Simulation summary

At the DFT-PBEsol level, a neutral zirconium vacancy defect in cubic ZrRuIrAl (F-43m) (32-atom cell, from the pure elements) shows a formation enthalpy of 5.00 eV.

At the TM level, monoclinic Cs4Pb4I3Cl9 (Pm) (remark: doubtful: it includes the strain energy of another functional's geometry) shows a heat of formation of -1.53 eV atom⁻¹.

According to DFT-PBEsol, monoclinic MnPt6Ni5 (P2/m) has an aggregate compressional wave velocity VP of 4.711 km/s, a polycrystalline transverse sound velocity of 2.466 km/s and an elastic-constant Debye temperature TD of 349.6 K.

At the rVV10 level, a neutral iodine antisite on the calcium site in monoclinic CaCdI4 (C2/m) (36-atom cell) shows a total spin moment per cell of 3 μB and a maximum atom-resolved spin moment of 1.063 μB.

At the hybrid DFT (HSE06) level, palladium-site gold (site 3 of 4) in tetragonal HfPd9Zn2 (P4/mmm) (1 in 18) shows a DOS near EF (about ±0.4 eV) of 0.529 states/eV per atom.

At the DFT-PBEsol level, a neutral rhodium vacancy defect (site 1 of 2) in rhombohedral MgRh2BiO6 (R3) (40-atom cell, from the pure elements) shows a formation enthalpy of 1.83 eV.

At the hybrid DFT (HSE06) level, a neutral hydrogen self-interstitial in cubic Rb2PdH6 (Fm-3m) (36-atom cell) shows a calculated width of the largest electronic gap close to EF of 1.781 eV, a calculated energy of the lowest unoccupied state relative to the highest occupied state of 1.568 eV, a total spin moment per cell of 1 μB and a maximum atom-resolved spin moment of 0.213 μB.

At the DFT-PBEsol level, a neutral silicon vacancy defect (site 1 of 5) in orthorhombic GeSi11 (C222) (24-atom cell, Ge-rich) shows a formation enthalpy of 3.34 eV.

At the optB86b-vdW level, lanthanum-site hafnium in orthorhombic LaAl4 (Immm) (1 in 5) shows a DOS near EF (about ±0.4 eV) of 0.508 states/eV per atom.

At the DFT (r2SCAN) level, tetragonal Ba2Zn (I4/mcm) shows a DOS near EF (about ±0.2 eV) of 0.980 states/eV per atom.

According to HSE12s, Ca3SiO (Pm-3m) has a calculated bandgap of 0.46 eV. When Ca3SiO (Pnma) is measured, the band gap is 0.87 eV (powder, diffuse reflectance).

At the GAM level, monoclinic Cd2Ga8P8SeS (Pm) (remark: doubtful: it includes the strain energy of another functional's geometry) shows an alloy formation enthalpy from the R3m parent compounds CdGa4P4S and CdGa4P4Se of 0.353 meV per atom.